Simulation summary

Y6AlGaN2 (Fm-3m) (+4.5% shear strain between [110] and [001]) was studied in HSE06 (remark: without LO-TO splitting), where its highest Γ-point phonon frequency equals 441 cm^-1.
Sn3HgPb2Se6 (C2/m) (-2% uniaxial strain along [010]) was studied in PET-MAD-S 1.6 (machine-learned potential) (remark: without LO-TO splitting), where its highest Γ-point phonon frequency equals 198 cm^-1.
Cu2GeSTe2 (Imm2) (-1.5% uniaxial strain along [001]) was studied in PET-OMat-S (machine-learned potential) (remark: without LO-TO splitting), where its highest Γ-point phonon frequency equals 277 cm^-1.
BaHOI (P6_3mc) (at 1.5 GPa) was studied in r2SCAN, where its mean atomic volume equals 25.3 Å3/atom.
Within PBEsol, NbRhGe (F-43m) is found to have a ΔEf of -0.60 eV/atom.
Within PBEsol, TiTa2Si2 (P4/mbm) is found to have an electron-phonon resistivity at 300 K of 25.6 micro-ohm cm.
AgLiGeO3 (P2_12_12_1) was studied in SevenNet-0 (machine-learned potential), where its ΔEf equals -1.41 eV/atom.
MnBaSO (P2_1/m) (+1% biaxial strain in the (010) plane) was studied in PET-OMat-S (machine-learned potential), where its mean atomic volume equals 21.8 Å3/atom.
CuLi2Sb (F-43m) was studied in PBEsol, where its density equals 5.406 g/cm³, its ⟨dNN⟩ equals 2.709 Å, its unit-cell parameter a equals 6.255 Å and its mean Cu-site bond distance (CN = 8) equals 2.709 Å.
ZnPdLaGe2 (I-4m2) was studied in SevenNet-l3i5 (machine-learned potential), where its ΔEf equals -0.71 eV/atom.
SnMg3SrN4 (Cm) (+1.5% biaxial strain in the (001) plane) was studied in SevenNet-0 (machine-learned potential), where its lowest optical-branch frequency at the BZ center (negative for an imaginary mode) equals 56.09 cm^-1.
AlGaN2 (P3m1) (at 9 GPa) was studied in GLLB-SC, where its direction-averaged hole mass mh (harmonic mean) equals 0.837 m_0.
ZnMg2C3N6 (C2/m) was studied in PBEsol (remark: doubtful: it relaxed to a cell whose proportions differ from the given one's by over 8%), where its orientationally averaged electronic relative permittivity εr,∞ equals 3.858, its mean phonon thermal conductivity κph at a temperature of 300 K equals 6.827 W/(m·K), its average κL at room temperature (isotopically pure) equals 6.867 W/(m·K) and its directionally averaged long-wavelength refractive index equals 1.964.
Ca3SrS4 (P4/mmm) was studied in PBEsol, where its ΔEf equals -2.20 eV/atom.
Within AM05, SnSi2Ge3 (P3m1) is found to have a ΔEf of 0.08 eV/atom.
Within PBEsol, Hg2LiBSe4 (I-4) (+3% biaxial strain in the (001) plane, other dimensions held) (remark: doubtful) is found to have a static dielectric constant ε0 of 20.0.
GeAsSe (Pnna) (+2.25% uniaxial strain along [010], other dimensions held) was studied in r2SCAN+D3(BJ), where its lowest optical-branch frequency at the BZ center (negative for an imaginary mode) equals 22.87 cm^-1.
Within SCAN, magnesium hexafluorotitanate (Fm-3m) is found to have a theoretical Eg of 5.26 eV.
Within PBEsol, In6P3As2Sb (P-4m2) is found to have a bulk modulus of 58 GPa.
In experiments on RuB2 (Pmmn), the volume is 8.97 Å³/atom (diffraction). Within r2SCAN, ReB2-type RuB2 (P63/mmc) is found to have a mean atomic volume of 8.9 Å3/atom.
Li5RbH4At2 (C222) was studied in PBEsol (remark: without LO-TO splitting), where its highest Γ-point phonon frequency equals 898 cm^-1.
Within r2SCAN, InGaBSb3 (Cc) is found to have a density of 5.868 g/cm³, a ⟨dNN⟩ of 2.445 Å, a unit-cell parameter a of 7.266 Å, a b-axis lattice constant of 12.79 Å, a lattice parameter c of 7.158 Å and a conventional unit-cell parameter β of 107.5 degrees.
Cu2BeI4 (I-42m) was studied in MACE-MPA-0 (machine-learned potential), where its mean atomic volume equals 30.6 Å3/atom.
In experiments on LuVO4 (I41/amd), the highest zone-centre phonon is 901 cm⁻¹ (Raman). Within PBEsol, lutetium orthovanadate (P2/c) (remark: without LO-TO splitting) is found to have a highest Γ-point phonon frequency of 835 cm^-1.
YMg2As2 (P-3m1) was studied in HSE06 (remark: without LO-TO splitting), where its highest Γ-point phonon frequency equals 287 cm^-1.
Zn5CdS4Se2 (P3m1) was studied in DD-PBE0, where its theoretical Eg equals 1.98 eV.
Within r2SCAN, AlTa6Si (Pm-3) is found to have a density of electronic states g(E) within roughly 0.2 eV on either side of the Fermi level of 1.184 states/eV per atom.
GaAlBeTe3Se (P1) was studied in B3LYP+SOC, where its mean atomic volume equals 28.8 Å3/atom.
SnAl2ZnN4 (I-4) was studied in HISS, where its theoretical min. direct gap equals 4.051 eV and its direction-averaged hole mass mh (harmonic mean) equals 0.719 m_0.
Cu3HfSe2S2 (Cmm2) was studied in r2SCAN+SOC, where its density of electronic states g(E) within roughly 0.4 eV on either side of the Fermi level equals 0.693 states/eV per atom and its mixing energy relative to HfCu3S4 and HfCu3Se4 in the P-43m structure equals -4.439 meV per atom.
Within MS-B86bl, AuPtRhY (Pmmm) is found to have a ΔEf of -0.76 eV/atom.
P2Te2S (R-3m) was studied in rVV10, where its second-order elastic constant C33 equals 45.24 GPa, its second-order elastic constant C44 equals 15.27 GPa, its VRH Poisson's ratio equals 0.243, its longitudinal wave velocity of the polycrystalline aggregate equals 3.917 km/s, its transverse wave speed cT in a polycrystalline solid equals 2.282 km/s and its Debye characteristic temperature from elastic data equals 259.7 K.